Calculated properties

Compound & Symmetry & Case & Functional & Result & lab value \\
\hline
SbS2ClF6 & Cm & - & rev-vdW-DF2 & ΔEf -1.5 eV/atom & - \\
RbInH2 & Pnma & - & r2SCAN meta-GGA & D_calc 3.75 g/cm³; E_compound − E_competing phases 12 meV per atom; cohesive energy 2.18 eV/atom & - \\
BOF & Pca2_1 & - & r2SCAN+D4 & total magnetic moment per atom 0.0 Bohr magnetons per atom & - \\
InGaAl2Sb4 & I-4 & - & r2SCAN meta-GGA & D_calc 4.92 g/cm³; E_compound − E_competing phases 8 meV per atom; cohesive energy 3.07 eV/atom & - \\
CuAlCl4 & Pc & - & r2SCAN+rVV10 & theoretical Eg 3.2 eV & CuAlCl4 (P-42c): optical gap 4.39 eV (powder, diffuse reflectance) \\
Zr5Ni4Al & P4/m & - & r2SCAN meta-GGA & total magnetic moment per atom 0.0 Bohr magnetons per atom & - \\
SrBiSbO6 & P312 & - & r2SCAN meta-GGA & total magnetic moment per atom 0.0 Bohr magnetons per atom & - \\
TaNiGa & F-43m & - & DFT (PBE) & ΔEf -0.3 eV/atom & - \\
AsS3 & C2 & - & r2SCAN+rVV10 & theoretical smallest direct band-gap energy Eg,dir 2.36 eV & - \\
ZnMn2O3 & P-3m1 & - & HSE06 hybrid DFT & ΔEf -1.7 eV/atom & - \\
Mn2TlP2 & I4/mmm & - & r2SCAN meta-GGA & largest site-resolved magnetic moment 3.45 μ_B; μ_0M_s 0.00 T; magnitude of the spin polarisation of the Fermi-level density of states 0.0 %; energetic preference for ferromagnetism over the lowest-lying alternative ordering -223 meV per magnetic atom & - \\
CeIr2Si & I41/amd & - & DFT (PBE) & ΔEf -1.0 eV/atom & - \\
ScSbO4 & P2/c & - & DFT (PBE) & ΔEf -2.3 eV/atom & - \\
Hf2TeO6 & Aea2 & - & HSE06 hybrid DFT & theoretical Eg 4.4 eV & - \\
Cd2Si7P7Te2 & P-3 & - & r2SCAN+rVV10 & D_calc 3.44 g/cm³ & - \\
NaAuO2 & C2/c & - & r2SCAN meta-GGA & D_calc 6.90 g/cm³; E_compound − E_competing phases 62 meV per atom; cohesive energy 3.36 eV/atom & - \\
Na2Pt & I4/mcm & - & DFT (PBE) & ΔEf -0.2 eV/atom & - \\
K2Ge4O7 & P-3 & - & r2SCAN meta-GGA & ΔEf -1.7 eV/atom & - \\
Mn(AsF6)F2 & C2 & - & r2SCAN+U+rVV10 & ΔEf -2.4 eV/atom & - \\
K3BiO4 & P-1 & - & DFT (PBE) & theoretical Eg 1.3 eV & - \\
AgCuF3 & Pnma & - & r2SCAN meta-GGA & average volume per atom 12 Å³ per atom & - \\
NpReB4 & Cmmm & without spin polarization & r2SCAN meta-GGA & average volume per atom 10 Å³ per atom & - \\
LiVSiO5 & P21/m & - & HSE06 hybrid DFT & theoretical smallest direct band-gap energy Eg,dir 3.86 eV & - \\
shandite-type Ni3Sn2S2 & - & - & r2SCAN meta-GGA & shear modulus G 40 GPa; Young's modulus E 103 GPa & - \\
Li6Co3I14 & P-1 & - & r2SCAN meta-GGA & largest site-resolved magnetic moment 2.53 μ_B; μ_0M_s 0.00 T; energetic preference for ferromagnetism over the lowest-lying alternative ordering -1 meV per magnetic atom & - \\
α-Cs2CdI4 & P2_1/m & - & r2SCAN+rVV10 & total magnetic moment per atom 0.0 Bohr magnetons per atom & - \\
Mn3CuZn & I4mm & - & r2SCAN meta-GGA & average volume per atom 14 Å³ per atom & - \\
CsRbSe & Pnma & - & r2SCAN+rVV10 & D_calc 4.11 g/cm³; E_compound − E_competing phases -22 meV per atom; cohesive energy 2.75 eV/atom & - \\
ThCoGeH2 & P-6m2 & - & r2SCAN+rVV10 & D_calc 9.57 g/cm³; cohesive energy 4.54 eV/atom; Fermi-level density of states 0.588 per eV per atom & - \\
LiFeO(AsO4) & P2/c & - & r2SCAN+U & largest site-resolved magnetic moment 3.05 μ_B; μ_0M_s 0.00 T; energetic preference for ferromagnetism over the lowest-lying alternative ordering -2 meV per magnetic atom & - \\
NaGdRe4O16·4H2O & P-4n2 & - & r2SCAN+rVV10 & ΔEf -1.7 eV/atom & - \\
Fe3Ni3Ge2 & P-4m2 & - & r2SCAN meta-GGA & shear modulus G 56 GPa; Young's modulus E 153 GPa & - \\